First-principles data

When NbMoS₂Se₂ (P3m1, No. 156) is calculated with r2SCAN (remark: doubtful: it includes the strain energy of another functional's geometry), the formation energy is -0.94 eV/atom. When YAuAs₂ (P4/nmm, No. 129) is calculated with PBEsol (remark: doubtful: it includes the strain energy of another functional's geometry), the formation energy is -0.78 eV/atom. We ran PET-OMat-S (machine-learned potential) on ordered Cd₀.₅Zn₀.₅Se₀.₂₅S₀.₂₅Te₀.₅ (P3m1, No. 156) and found that its formation energy is -0.56 eV/atom. In the lab, PtAl (P213) shows a formation enthalpy of -199.9 kJ/mol (quoted from the de Boer and Pretorius compilations). We ran TPSS on B2 PtAl and found that its formation energy is -0.93 eV/atom. When NiCu₂Zn (P4/mmm, No. 123) is calculated with optB86b-vdW, the formation energy is -0.13 eV/atom. We ran r2SCAN on ordered Ta₀.₅Nb₀.₅VO₄ (P-1, No. 2) (spins ferromagnetic) (remark: doubtful: it includes the strain energy of another functional's geometry) and found that its formation energy is -2.90 eV/atom. When AgAlPCl (R3m, No. 160) is calculated with MACE-MPA-0 (machine-learned potential) (remark: doubtful: it includes the strain energy of another functional's geometry), the formation energy is -0.38 eV/atom. When CrNiAs (P-62m, No. 189) is calculated with PBE, the formation energy is -0.20 eV/atom. When Se₃Cl₂ (P2₁/c, No. 14) is calculated with SevenNet-l3i5+D3(BJ) (machine-learned potential), the formation energy is -0.23 eV/atom. As measured, SiC (β, F-43m) has a formation enthalpy of -0.3382 eV/atom (298.15 K). When 27R-SiC is calculated with r2SCAN+D4 (remark: doubtful: it includes the strain energy of another functional's geometry), the formation energy is -0.38 eV/atom. When VSnS₃Se (P3m1, No. 156) is calculated with PBE (remark: doubtful: it includes the strain energy of another functional's geometry), the formation energy is -0.48 eV/atom. We ran rev-vdW-DF2 on Al₃B₃N₅P (Amm2, No. 38) and found that its formation energy is -0.53 eV/atom. Experimentally, TiS (P63/mmc) has a formation enthalpy of -269.8 kJ/mol, or -1.398 eV/atom (thermochemical tables of Kubaschewski et al.). When TiS (P6₃/mmc, No. 194) is calculated with PBEsol, the formation energy is -1.59 eV/atom. When TiO2 (tetragonal (γ)) is measured, the formation enthalpy is -3.26 eV/atom (298 K). We ran SevenNet-l3i5+D3(BJ) (machine-learned potential) on TiO₂ (P6₂22, No. 180) and found that its formation energy is -2.92 eV/atom. We ran LDA on GePb₂C₂ (R3m, No. 160) and found that its formation energy is 0.86 eV/atom. Measurements on GeSe (Pnma) find a formation enthalpy of -50.3 kJ/mol (298.15 K). We ran r2SCAN+rVV10 on rock-salt GeSe (Fm-3m) and found that its formation energy is -0.17 eV/atom.